DFT results

TaMo in Pm-3m by EAM (force field) => vL (polycrystal) 4.923 km/s, transverse sound velocity vt of the polycrystalline aggregate 2.511 km/s, elastic-constant Debye temperature TD 327.6 K
rock-salt HfN in #225, under an applied pressure of 3 GPa by PET-OMAD-S (machine-learned potential) => vL (polycrystal) 5.798 km/s, transverse sound velocity vt of the polycrystalline aggregate 3.361 km/s, elastic-constant Debye temperature TD 495.8 K; vs experiment: HfN (B1, Fm-3m) at ambient pressure: Debye temperature 421 K (calorimetric, computed per mole of metal atoms, not per mole of all atoms, low-temperature specific heat)
cubic CoVSi in #216 by PET-OMat-S (machine-learned potential) => vL (polycrystal) 7.434 km/s, transverse sound velocity vt of the polycrystalline aggregate 4.079 km/s, elastic-constant Debye temperature TD 571.8 K
alpha-Sn, (110) biaxial strain, ε = +1.6% by DFT (PBEsol) => vL (polycrystal) 3.468 km/s, transverse sound velocity vt of the polycrystalline aggregate 1.965 km/s, elastic-constant Debye temperature TD 197.6 K; vs experiment: unstrained Sn (I41/amd): transverse speed of sound 1.67 km/s (polycrystal, 295 K); unstrained Sn (gray, Fd-3m): Debye temperature 210 K; unstrained Sn (phase not stated): longitudinal speed of sound 3.32 km/s (plate (bulk) velocity)
cubic IrWGe2 in #225 by PET-MAD-S 1.6 (machine-learned potential) => vL (polycrystal) 4.475 km/s, transverse sound velocity vt of the polycrystalline aggregate 1.970 km/s, elastic-constant Debye temperature TD 271.3 K
tetragonal K2HF in #123 by DFT (PBE) => vL (polycrystal) 4.486 km/s, transverse sound velocity vt of the polycrystalline aggregate 2.654 km/s, elastic-constant Debye temperature TD 316.9 K
orthorhombic AlB2N3 in #36 by PET-OMAD-S (machine-learned potential) => vL (polycrystal) 12.63 km/s, transverse sound velocity vt of the polycrystalline aggregate 7.584 km/s, elastic-constant Debye temperature TD 1295 K
tetragonal Al2PAs in #115, (001) biaxial strain, ε = -1% by DFT (PBEsol) => vL (polycrystal) 6.713 km/s, transverse sound velocity vt of the polycrystalline aggregate 3.710 km/s, elastic-constant Debye temperature TD 443.2 K